Computed values

r²SCAN gives BiAlCdTe in Pmn2_1 a magnetic moment of 0.00 μB per atom.

r²SCAN predicts that a (010)-oriented NiPr3 surface in Pnma (remark: on (010), next to Pr) has a barrier to splitting adsorbed H2O in r2SCAN of 0.11 eV and a transition-state energy for splitting H2O in r2SCAN of -0.765 eV.

r²SCAN predicts that a (114)-oriented Ga2TlSm5 surface in I4/mcm has a surface energy of 1.03 J/m².

r²SCAN predicts that V2Ba3O3S4 in P6_3 has a shear modulus of 20 GPa and a Young's modulus of 52 GPa.

r²SCANh gives pyrochlore Mo2Gd2O7 a formation energy of -2.86 eV per atom.

HSEsol gives chalcopyrite zinc tin arsenide in I-42d a formation energy of -0.25 eV per atom. When it is measured, the formation enthalpy is -58.6 kJ/mol.

RPBE predicts that a (001)-oriented GaCo3Mn2 surface in Immm has an adsorption energy of whole N2 in RPBE of -0.24 eV.

HSE06 gives ScAuS2 in R-3m a calculated band gap of 2.15 eV.

r²SCAN+rVV10 gives AgSbSe in Pnma a density of 5.91 g/cm³, an energy above competing phases of 70 meV/atom and a cohesive energy of 2.98 eV/atom.

r²SCAN+rVV10 predicts that CrCuSr2O3S in P4/nmm has a bulk modulus of 109 GPa.

r²SCAN+rVV10 gives La5AsSe4 in I4/mmm an elongation of the equilibrium shape of 1, a flatness of the equilibrium shape of 1.11, a share of the equilibrium shape on its main form of face of 64 %, a mean surface energy of the equilibrium shape of 0.72 J/m², a formation energy of a 5 nm particle of -2.016 eV per atom and a share of the equilibrium shape on {001} of 35.6 %.

r²SCAN predicts that Ti2Fe3Si in P63/mmc has a magnetic moment of 0.67 μB per atom.

r²SCAN predicts that a (131)-oriented Cr5B6 surface in Cmmm has a surface energy of 2.55 J/m².

r²SCAN+U predicts that a neutral O vacancy in BaMn(CO3)F2 in P63/m (O-rich) has a formation energy of 4.76 eV.

r²SCAN+rVV10 gives MgAs2O6 in P-31m a bulk modulus of 157 GPa.

r²SCAN gives pyrochlore cadmium pyroantimonate a formation energy of -1.55 eV per atom.

r²SCAN gives AlAg2BS4 in I-4 an electronic permittivity by r2SCAN of 6.09.

HSE06 gives TiPt3C32S16F48 in P-1 a calculated band gap of 0.97 eV.

r²SCAN predicts that Pd2BaGe in Pmmn has a volume of 23.6 Å³ per atom.

r²SCAN predicts that SnRh3B in I4/mcm has a volume of 13.9 Å³ per atom.

r²SCAN predicts that Ti3Ge in P4_2/n has a magnetic moment of 0.00 μB per atom.

r²SCAN predicts that NiSnSe in P213 has a formation energy of -0.35 eV per atom.

r²SCAN with the RPA's correction gives neutral Va(Ta) in body-centered cubic tantalum metal an energy of a vacancy of the most electronegative element with the RPA's correction of 3.41 eV.

r²SCAN gives grattarolaite (Fe3O7P) in R3m a largest atomic moment of 3.71 μB, a magnetisation of 0.00 T and a lead of parallel spins over the best other order of -247 meV per magnetic atom. Measurements on it find an ordered moment of 4.3 μB (rhombohedral, non-centrosymmetric, powder, for Fe).